Calculated properties

Q: What does DFT-PBEsol give for FeSrBa2Se6 (space group #87)?
A: The average DOS within approximately ±0.2 eV of the Fermi level is 0.272 states/eV per atom, the spin polarization P close to the Fermi level is -64.42 % and the largest atomic spin magnetic moment is 3.056 μ_B.

Task: estimate the DFT-r2SCAN result for Cs2CuBrCl6 (space group I4/mmm) (+3% shear strain between [001] and [100]).
Answer: strain energy 0.373 meV/atom and tangential stress 0.133 GPa

Task: estimate the MACE-MPA-0 (machine-learned potential) result for Mg2AsN3 (space group Cmc21).
Answer: heat of formation -0.5 eV per atom

Task: estimate the DFT-PBEsol result for Ga2Se2Te (space group I41md) (+1.5% biaxial strain in the (001) plane).
Answer: average volume per atom 29 Å^3/atom
In experiments on unstrained Ga2Se2Te (I41md), the volume is 28.26 Å³/atom (diffraction).